Computed values

PET-OMat-S (machine-learned potential) predicts that AlB2-type yttrium diboride (+0.8% biaxial strain in the (0001) plane) (remark: without LO-TO splitting) has a highest zone-center phonon frequency of 591 cm-1.

MACE-MPA-0 (machine-learned potential) gives aluminum germanide (Al4Ge) (R-3m) (remark: without LO-TO splitting) a highest zone-center phonon frequency of 354 cm-1.

PBEsol+D3 predicts that ordered Al0.5Ga0.5P (P-4m2) (remark: without LO-TO splitting) has a highest zone-center phonon frequency of 442 cm-1.

PBE predicts that hcp scandium (remark: without LO-TO splitting) has a highest zone-center phonon frequency of 227 cm-1. In experiments on it, the highest zone-centre phonon is 230.5 cm⁻¹ (inelastic neutron scattering).

PET-OMat-S (machine-learned potential) predicts that FeTi2S3Se (Cm) (remark: without LO-TO splitting) has a highest zone-center phonon frequency of 362 cm-1.

PET-MAD-S 1.6 (machine-learned potential) predicts that Sc2InB2N5 (Immm) (remark: without LO-TO splitting) has a highest zone-center phonon frequency of 817 cm-1.

PET-OMat-S (machine-learned potential) predicts that Ba2Zr2Co3O8 (I4/mmm) (remark: without LO-TO splitting) has a highest zone-center phonon frequency of 577 cm-1.

PBEsol gives cubic rubidium sulfide (-3% biaxial strain in the (001) plane, other dimensions held) (remark: without LO-TO splitting) a highest zone-center phonon frequency of 179 cm-1.

PBE+D3(BJ) predicts that ordered Mg0.5Zn0.5H2O2 (P2/m) (-2.4% biaxial strain in the (100) plane) (remark: without LO-TO splitting) has a highest zone-center phonon frequency of 3733 cm-1.

PBEsol gives Si2CSn (Pmm2) (remark: without LO-TO splitting) a highest zone-center phonon frequency of 742 cm-1.

PBE+D3(BJ) gives Cd2HgS2Se (P3m1) (+1.6% biaxial strain in the (0001) plane) (remark: without LO-TO splitting) a highest zone-center phonon frequency of 280 cm-1.

r2SCAN gives intermetallic HgIn (R-3m) (+2.4% biaxial strain in the (0001) plane) (remark: doubtful: the k-mesh, or the interpolation on it, may be too coarse; without LO-TO splitting) a highest zone-center phonon frequency of 119 cm-1.